First-principles data

crystal & space group & functional & result & experimental value \\
\hline
tetragonal Al8 Co4 Sc1 & I4/mmm & r2SCAN meta-GGA & calculated bandgap 0.0 eV & - \\
PaCo6Si4 & P-6m2 & r2SCAN meta-GGA & magnetic moment per atom 0.0 μB/atom & - \\
tetragonal Ba1 Ga1 Ge1 Pt2 & P4/nmm & r2SCAN meta-GGA & Ba 5d partial density of states at the Fermi level per eV per Ba atom 0.58; Pt 5d partial density of states at the Fermi level per eV per Pt atom 0.36; Ga 4s partial density of states at the Fermi level per eV per Ga atom 0.053; Ga 4p partial density of states at the Fermi level per eV per Ga atom 0.83; Ge 4s partial density of states at the Fermi level per eV per Ge atom 0.065; Ge 4p partial density of states at the Fermi level per eV per Ge atom 0.56 & - \\
tetragonal Ga1 Nb1 O4 & I-4 & r2SCAN+rVV10 & formation energy from the elements -2.4 eV atom⁻¹ & - \\
orthorhombic Ga1 Y6 Zn5 & Cmmm & r2SCAN meta-GGA & shortest Y–Zn bond length 3.04 Å; shortest Y–Ga bond length 3.09 Å & - \\
tetragonal Br7 Mn2 Rb3 & I4/mmm & r2SCAN+U+rVV10 & elastic stiffness constant C11 45.7 GPa; elastic stiffness constant C12 11.8 GPa; elastic stiffness constant C13 14.3 GPa; elastic stiffness constant C33 43.3 GPa; elastic stiffness constant C44 5.7 GPa; elastic stiffness constant C66 12.5 GPa & - \\
orthorhombic Ga6 Rh5 Zn1 & Immm & r2SCAN meta-GGA & wavelength of the reflectance dip 580 nm; reflectivity at the dip 45 % & - \\
cubic Cu1 F6 Fr2 Na1 & Fm-3m & r2SCAN meta-GGA & formation energy from the elements -2.5 eV atom⁻¹ & - \\
MgZrPd4Zn2 & P4/mmm & r2SCAN meta-GGA & CIELAB lightness L* 71; a* (CIELAB colour) 4; CIELAB b* -3; CIELAB chroma C* 5 & - \\
trigonal Cl9 Cs3 Eu2 & P-3m1 & r2SCAN+rVV10 & conduction-band effective mass parallel to the ab plane 5.1 m₀; electron effective mass along c 6.9 m₀ & - \\
K2BePo2 & Ibam & r2SCAN+rVV10 shifted to the HSE06 gap & refractive index in the long-wavelength limit 2.34; electronic contribution to the dielectric constant 5.49; index of refraction at 589 nm 2.57; static electronic birefringence 0.135; refractive-index anisotropy at 589 nm 0.165; E_onset (direct absorption, α = 1/μm) 2.52 eV & - \\
Ta5Cr4Ru & P4/mmm & r2SCAN meta-GGA & formation energy from the elements -0.1 eV atom⁻¹ & - \\
tetragonal Au4 Ni1 Pd3 & I4/mmm & r2SCAN meta-GGA & Ni 3d electron count per atom (filled states) 8.7; EF-referenced center of mass of the occupied Ni 3d partial DOS -1.87 eV; Pd 4d electron count per atom (filled states) 9.4; EF-referenced center of mass of the occupied Pd 4d partial DOS -2.23 eV; Au 5d electron count per atom (filled states) 9.7; EF-referenced center of mass of the occupied Au 5d partial DOS -4.27 eV & - \\
AuSbO4 & C2/c & r2SCAN meta-GGA & energy spacing of the two uppermost valence bands 0.00 eV & - \\
tetragonal C1 Sc1 Ti2 Zn1 & P4/mmm & r2SCAN meta-GGA & V/N 15 Å3/atom & - \\
HoNiGa4 & Cmcm & r2SCAN meta-GGA & V/N 17 Å3/atom & volume 16.76 Å³/atom (diffraction) \\
orthorhombic Lu1 S3 Y1 & Cmcm & r2SCAN meta-GGA & average electron effective mass 0.56 m₀ & - \\
monoclinic C5H13ClN2O & P21 & r2SCAN+rVV10 & N 2p electron count per atom (filled states) 4.0; barycentre of the filled part of the N 2p band referenced to the valence band edge Ev -6.11 eV; Cl 3p electron count per atom (filled states) 5.7; barycentre of the filled part of the Cl 3p band referenced to the valence band edge Ev -0.64 eV & - \\
monoclinic Ba1 Bi1 F1 O2 & P21/m & r2SCAN meta-GGA & convex hull distance ΔE_hull 50 meV per atom; cohesive energy of the solid 4.66 eV atom⁻¹; mass density 6.05 g cm⁻³; DFT+SOC formation energy -2.411 eV atom⁻¹ & - \\
La10Au3As8O10 & I4/m & r2SCAN meta-GGA & La 5d partial density of states at the Fermi level per eV per La atom 0.015; La 4f partial density of states at the Fermi level per eV per La atom 0.006; Au 5d partial density of states at the Fermi level per eV per Au atom 0.075; As 4s partial density of states at the Fermi level per eV per As atom 0.017; As 4p partial density of states at the Fermi level per eV per As atom 0.12; O 2p partial density of states at the Fermi level per eV per O atom 0.002 & - \\
cubic Co1 Mg1 Ru1 Sn1 & F-43m & r2SCAN meta-GGA & elastic stiffness constant C11 217 GPa; elastic stiffness constant C12 95.5 GPa; elastic stiffness constant C44 103 GPa & - \\
rhombohedral Ir1 La6 Rh2 Ru1 & R3 & r2SCAN meta-GGA & elastic stiffness constant C15 -1.1 GPa & - \\
orthorhombic Au8 Cu1 Mg2 & Immm & r2SCAN meta-GGA & DOS at the Fermi level (SOC included) 0.29 per eV per atom & - \\
TaSbF10 & P-1 & r2SCAN+rVV10 & V/N 14 Å3/atom & - \\